MACE-MPA-0 (machine-learned potential) gives PdMnS2 (R-3m) (remark: without LO-TO splitting) a highest optical phonon frequency at Γ of 388 1/cm.

DFT (r2SCAN) predicts that the (110) surface of Mg2Rh (I4/mmm) (4.5 Å film) has a work function Φ of 3.98 eV.

HSE03 predicts that a PtRh2Ru(100) slab (I-4m2) (7.6 Å thin film) has a work function Φ of 5.29 eV.

hybrid DFT (HSE06) gives the neutral Si vacancy (11-fold site) in Fe2Si3 (P-3m1) (30-atom supercell) a near-Fermi-level density of states (DOS, window half-width ≈ 0.4 eV) of 0.452 states/eV per atom.

r²SCAN+D3(BJ) predicts that a sheet of InGaTe2 (P-3m1) (2 layers) has an E_vac − E_VBM of 5.17 eV.

rev-vdW-DF2 gives W3Se5S (Cm) a B_0 of 51 GPa.

hybrid DFT (HSE06) gives a VCuK2S4(100) slab (Fddd) (5.3 Å thin film) a net magnetic moment μ of 0.12 μ_B/atom.

hybrid DFT (HSE06) predicts that a Rh5W(10-10) slab (P-62m) (8.1 Å thin film) has a work function Φ of 4.24 eV.

In the lab, In0.75Ga0.25P (P63mc) shows a band gap of 1.6 eV (nanostructure, 10 K, photoluminescence assigned to band-to-band emission). r²SCAN+D3(BJ)-ATM gives an ordered In0.75Ga0.25P(100) slab (I-42m) (14.4 Å thin film) a calculated band-gap energy of 1.47 eV.

hybrid DFT (HSE06) predicts that Ni replacing Pd in Al2CuPd (Fm-3m) (site fraction 1/8) has a near-Fermi-level density of states (DOS, window half-width ≈ 0.4 eV) of 0.170 states/eV per atom.

mBEEF gives the neutral Fe vacancy in IrFeO4 (I4_1md) (24-atom host supercell, chemical potentials taken from the elemental phases) (remark: doubtful: it includes the strain energy of another functional's geometry) a ΔE_f of 5.54 eV.

PBEsol+DMFT predicts that a MnSrSb2(101) slab (P4/nmm) (8.1 Å thin film) (remark: not the ground state) has a maximum PM-phase persistent d-shell moment of 3.177 μ_B and a largest instantaneous d-shell moment m_inst of 3.391 μ_B.